{"compound": "orthorhombic Ce-Ru-Sn compound CeRuSn", "space_group": "Pnma", "method": "r2SCAN", "mean atomic volume [Å3/atom]": 22}
{"compound": "rhombohedral CdZn4Cl10 (cadmium zinc chloride)", "space_group": "R-3m", "method": "r2SCAN+rVV10", "mean atomic volume [Å3/atom]": 22}
{"compound": "orthorhombic Li4Re4O7SeF16", "space_group": "Pma2", "system": "spin-paired calculation", "method": "r2SCAN+rVV10", "mean atomic volume [Å3/atom]": 13}
{"compound": "trigonal ZnF2 (zinc fluoride)", "space_group": "P-3m1", "experimental value": "ZnF2 (P42/mnm): volume = 11.56 Å³/atom (diffraction)", "method": "r2SCAN+rVV10", "mean atomic volume [Å3/atom]": 12}
{"compound": "orthorhombic ZnS2 (zinc sulfide)", "space_group": "P212121", "method": "r2SCAN", "mean atomic volume [Å3/atom]": 22}
{"compound": "rock-salt BaSe", "space_group": "Fm-3m", "experimental value": "volume = 35.94 Å³/atom (diffraction)", "method": "r2SCAN", "mean atomic volume [Å3/atom]": 37}
{"compound": "HeZr6Nb4Ge6", "space_group": "P-31m", "system": "no spin", "method": "r2SCAN", "mean atomic volume [Å3/atom]": 18}
{"compound": "orthorhombic Ta2O3F4", "space_group": "Cmcm", "method": "r2SCAN+rVV10", "mean atomic volume [Å3/atom]": 13}
{"compound": "YOsSi", "space_group": "P-62m", "method": "r2SCAN", "mean atomic volume [Å3/atom]": 18}
{"compound": "hexagonal Zr-Ir-Sn compound ZrIrSn", "space_group": "P-62m", "experimental value": "volume = 18.88 Å³/atom (diffraction)", "method": "r2SCAN", "mean atomic volume [Å3/atom]": 19}
{"compound": "MgZn6Ge4TeO18", "space_group": "P3", "method": "PBEsol", "mean atomic volume [Å3/atom]": 10}
{"compound": "trigonal ThAlGeSi", "space_group": "P-3m1", "method": "r2SCAN", "mean atomic volume [Å3/atom]": 21}